Computed values

δ′-niobium(III) nitride (space group P63/mmc), -0.8% uniaxial strain along [0001]
functional: SevenNet-l3i5 (machine-learned potential)
volume: 10.9 Å³/atom
experiment: unstrained NbN (P63/mmc): volume 10.55 Å³/atom (diffraction)